Simulation summary

mBEEF predicts that intermetallic ScZnIn₂ (001) [Cmcm] (7.4 Å thick film) has a WF of 4.05 eV.
HSE06 gives LaN₂OTa [Fmmm] a computed band gap Eg of 1.64 eV. In the lab, LaN2OTa (C2/m) shows a band gap of 1.99 eV (powder, diffuse reflectance).
SOGGA gives Si substituting for P (site 2 of 3) in In6P3AsSb2 [Pm] (1 in 6) a computed energy gap between occupied and unoccupied states of 0.000 eV.
SOGGA gives In substituting for Al (site 1 of 3) in Hf2CoAl8 [Cmmm] (1 in 24) a density of states N(E) averaged over approximately EF ± 0.4 eV of 0.379 states/eV per atom.
r2SCAN gives Zr substituting for W in TiWP2 [P-3m1] (1 in 9) a substitutional energy of -1.57 eV.
LDA gives GaNO₂Zn₂ (100) [Cmc2₁] (9.6 Å thick film) an electron affinity of 4.47 eV.
HSE06 predicts that a hydrogen atom occupying an oxygen lattice site (HO) (site 1 of 6) in TaNbO₅ (tantalum niobium oxide) [C2] (1 out of 20) (remark: doubtful: it includes the strain energy of another functional's geometry) has a substitutional energy of 4.80 eV.
HSE06 predicts that CaO (burnt lime) [P6₃/mmc] has a computed band gap Eg of 4.57 eV. In the lab, CaO (NaCl type, Fm-3m) shows a band gap of 7.0 eV (approximate value).
PBEsol gives Ge₂IrLaSi [I4mm] a density of states N(E) averaged over approximately EF ± 0.4 eV of 0.322 states/eV per atom.
TM gives intermetallic Sr₂Pd₃ [Cmce] a density of states N(E) averaged over approximately EF ± 0.2 eV of 0.288 states/eV per atom.
rVV10+SOC predicts that a freestanding sheet of UO₂F₂ (uranium difluoride dioxide) [R-3m] (3-layer stack) has a cleavage energy Ecl of 0.27 J/m².
HSE12s predicts that the (010) surface of BaCu2Ga5 [Immm] (17.7 Å film) has a computed band gap Eg of 0.00 eV.